mBEEF gives Ce₂CoRuSi₂ (#115) an electronic density of states near the Fermi level (within about 0.2 eV) of 0.975 states/eV per atom, a spin polarization around the Fermi energy of 57.71 % and a largest atomic spin magnetic moment of 0.855 μ_B.
r²SCAN gives Ba₂PdNiSb₂ (#187) an E_f of -0.86 eV/atom.
As measured, unstrained Zr0.5Ti0.5O2 (alloy, Pbcn) has a band gap of 3.65 eV (diffuse reflectance at room temperature). PBEsol predicts that ordered Zr₀.₅Ti₀.₅O₂ (#4) (+3.38% shear strain between [010] and [001]) has a theoretical bandgap of 2.68 eV.
r²SCAN predicts that Ga₃N₂P (#155) (on the lattice of Ga3N2As) has an orientationally averaged effective hole mass (harmonic average) of 1.853 m0.